PBE gives Be3MgS2Te2 [R3m] a hole conductivity effective mass (directional harmonic mean) of 0.385 m_e, a Hill-averaged shear modulus G$_H$ of 33.65 GPa, a Hill-averaged Young's modulus of 85.31 GPa, a C11 of 109.3 GPa and a C12 of 39.69 GPa. r2SCAN gives delafossite ScCuO$_2$ [R$\bar{3}$m, #166] (at 6 GPa) (remark: doubtful) a hole conductivity effective mass (directional harmonic mean) of 0.931 m_e. GLLB-SC predicts that a two-dimensional structure of GeS (germanium(II) sulfide) (+1.2% biaxial strain in its plane) has a hole conductivity effective mass (directional harmonic mean) of 0.743 m_e. r2SCAN gives SnWO5 [Cc] (at 6 GPa) (remark: doubtful) a hole conductivity effective mass (directional harmonic mean) of 7.060 m_e. PBE gives CsRbPb2Br6 [P4/mmm] a hole conductivity effective mass (directional harmonic mean) of 0.153 m_e. PBEsol gives orthorhombic indium gallium aluminum arsenide InGaAlAs$_3$ [Imm2, #44] a hole conductivity effective mass (directional harmonic mean) of 0.087 m_e. PBEsol predicts that α-disodium disulfide has a hole conductivity effective mass (directional harmonic mean) of 0.986 m_e. PBE+D3(BJ) gives cubic lanthanum aluminum oxide (+1% biaxial strain in the (001) plane) (remark: doubtful) a hole conductivity effective mass (directional harmonic mean) of 0.915 m_e. PBEsol gives tetragonal ordered Hf$_{0.25}$Zr$_{0.75}$O$_2$ [I$\bar{4}$2m, #121] (at 3 GPa) (remark: doubtful) a hole conductivity effective mass (directional harmonic mean) of 1.189 m_e. r2SCAN+SOC gives PbTiO3 [Pm-3m] a hole conductivity effective mass (directional harmonic mean) of 0.415 m_e. GLLB-SC gives cubic BaSrTi$_2$O$_6$ (BST 50/50) [Fm$\bar{3}$m, #225] (+1.5% biaxial strain in the (001) plane) (remark: doubtful) a hole conductivity effective mass (directional harmonic mean) of 1.564 m_e. PBEsol gives ZnO [F-43m] (+1.5% biaxial strain in the (111) plane) a hole conductivity effective mass (directional harmonic mean) of 0.354 m_e, a strain energy per atom of 3.785 meV atom⁻¹ and a mean in-plane stress σ$_∥$ (positive = tensile) of 3.586 GPa. Measurements on unstrained ZnO (P63mc) find a hole mass of 0.59 m_e (overall value). PBE predicts that orthorhombic barium titanium tin oxide Ba$_2$TiSnO$_6$ [Pmm2, #25] (+1% biaxial strain in the (010) plane, other dimensions held) (remark: doubtful) has a hole conductivity effective mass (directional harmonic mean) of 1.152 m_e. rVV10 gives 2H-tungsten(IV) selenide (-1% biaxial strain in the (0001) plane) a hole conductivity effective mass (directional harmonic mean) of 0.944 m_e, a strain energy per atom of 2.905 meV atom⁻¹ and a mean in-plane stress σ$_∥$ (positive = tensile) of -2.154 GPa. When WSe2 (1H monolayer, P63/mmc) is measured, the hole mass is 0.42 m_e (monolayer, doped, scanning SET compressibility). PBE predicts that Pb3STe2 [I4/mmm] (+1.6% biaxial strain in the (001) plane, other dimensions held) (remark: doubtful) has a hole conductivity effective mass (directional harmonic mean) of 0.172 m_e. LDA predicts that monoclinic magnesium cadmium zinc oxide MgCdZnO$_3$ [Cm, #8] (+1.5% biaxial strain in the (001) plane, other dimensions held) has a hole conductivity effective mass (directional harmonic mean) of 0.510 m_e, a strain energy per atom of 4.793 meV atom⁻¹ and a mean in-plane stress σ$_∥$ (positive = tensile) of 3.853 GPa. revTPSS predicts that tetragonal strontium lanthanum niobium oxide Sr$_2$LaNbO$_6$ [I4/m, #87] (remark: doubtful) has a hole conductivity effective mass (directional harmonic mean) of 2.147 m_e. r2SCAN gives Mg3Hf2O7 [Cmc21] (+4.5% biaxial strain in the (001) plane, other dimensions held) a hole conductivity effective mass (directional harmonic mean) of 0.948 m_e, a strain energy per atom of 46.67 meV atom⁻¹ and a mean in-plane stress σ$_∥$ (positive = tensile) of 14.31 GPa. rev-vdW-DF2 predicts that chalcopyrite silver aluminium telluride (-0.8% biaxial strain in the (001) plane) has a hole conductivity effective mass (directional harmonic mean) of 0.244 m_e, a strain energy per atom of 0.540 meV atom⁻¹ and a mean in-plane stress σ$_∥$ (positive = tensile) of -0.348 GPa. AM05 gives trigonal MgZn$_3$Se$_2$Te$_2$ [P3m1, #156] (+2.4% biaxial strain in the (0001) plane) a hole conductivity effective mass (directional harmonic mean) of 0.340 m_e, a strain energy per atom of 8.540 meV atom⁻¹ and a mean in-plane stress σ$_∥$ (positive = tensile) of 2.050 GPa. PBE gives tetragonal BiAsO$_4$ (bismuth(III) arsenate) [I4$_1$/a, #88] a hole conductivity effective mass (directional harmonic mean) of 1.051 m_e. optB88-vdW predicts that hexagonal MoSeTe [P$\bar{6}$m2, #187] (remark: doubtful) has a hole conductivity effective mass (directional harmonic mean) of 1.024 m_e. rVV10 gives beta-magnesium dichloride [P$\bar{3}$m1, #164] (+0.5% biaxial strain in the (0001) plane) a hole conductivity effective mass (directional harmonic mean) of 1.136 m_e, a strain energy per atom of 0.297 meV atom⁻¹ and a mean in-plane stress σ$_∥$ (positive = tensile) of 0.422 GPa. PBE gives tetragonal LiMnAsO$_4$ (lithium manganese arsenate) [I$\bar{4}$, #82] (-1.6% uniaxial strain along [001]) (remark: doubtful) a hole conductivity effective mass (directional harmonic mean) of 9.033 m_e.